DFT results

Task: estimate the r2SCAN result for MgCdZnO3 (space group P3m1) (+2% biaxial strain in the (11-20) plane).
Answer: calculated direct band gap 1.454 eV

Task: estimate the PET-OMat-S (machine-learned potential) result for GePbCSn (space group No. 156).
Answer: mean atomic volume 23.3 Å3/atom

Task: estimate the AM05 result for an isolated sheet of Cd3ZnCl8.
Answer: ionisation energy 7.69 eV

Task: estimate the HSE06 result for ScCu2GaO4 (space group No. 149).
Answer: calculated direct band gap 3.080 eV

Task: estimate the r2SCAN result for Sn3SeTe2 (space group No. 164) (at a pressure of 1 GPa).
Answer: mean atomic volume 29.8 Å3/atom

Q: What does SevenNet-l3i5 (machine-learned potential) give for Y2GaAlN4 (space group No. 156)?
A: The E_f is -1.03 eV atom⁻¹.

Task: estimate the PBE+D3(BJ) result for Sn3Se2Te4 (space group No. 156).
Answer: mean atomic volume 28.2 Å3/atom

Q: What does BLYP give for CdNi2O4 (space group I41/a)?
A: The DOS near EF (about ±0.4 eV) is 0.306 states/eV per atom, the spin polarization ratio near the Fermi energy is 66.97 % and the maximum local spin moment is 0.743 μB.

Q: What does PBEsol give for In2Ga3Al3N8 (space group No. 6) ((001) plane strained biaxially by -1.5%, remaining dimensions unchanged)?
A: The strain energy per atom is 7.505 meV/atom and the avg. in-plane stress (+ = tension) is -6.681 GPa.

Task: estimate the PBE result for TiNiSi2 (space group No. 123) (ε_biax = -2% in the (001) plane).
Answer: DOS near EF (about ±0.2 eV) 0.507 states/eV per atom, average vF 4.092 10⁵ m/s, strain energy per atom 9.367 meV/atom and avg. in-plane stress (+ = tension) -5.884 GPa

Q: What does PBE give for PbNbCSn (space group No. 156) (at a pressure of 2 GPa) (remark: doubtful)?
A: The c is 8.429 Å, the shortest center-to-vertex distance in the Nb coordination polyhedron is 1.982 Å and the d_max from Nb to its first coordination shell is 1.982 Å.

Q: What does HSE06@PBE give for monoclinic Ga2O3 (ε_biax = -1.2% in the (001) plane)?
A: The calculated direct band gap is 4.182 eV.
In the lab, unstrained Ga2O3 (β, C2/m) shows a smallest direct gap of 4.9 eV (ARPES).

Task: estimate the LDA result for Li2ScAsS4 (space group No. 12).
Answer: hole effective mass mh* harmonically averaged over directions 0.742 m0

Task: estimate the r2SCAN result for LaNbO4 (space group No. 115) (remark: without LO-TO splitting).
Answer: highest phonon wavenumber at q = 0 (without LO–TO splitting) 642 cm^-1
Experiment gives LaNbO4 (monoclinic fergusonite, C2/c) a highest zone-centre phonon of 803.4 cm⁻¹ (powder, 300 K, Raman spectroscopy).

Task: estimate the PBEsol result for an isolated sheet of CuBr (constrained to the CuI lattice).
Answer: me* 0.43 m0

Q: What does PET-OMAD-S+D3(BJ) (machine-learned potential) give for Ruddlesden–Popper Li2La2Ti3O10 (at a pressure of 4 GPa)?
A: The mean atomic volume is 10.7 Å3/atom.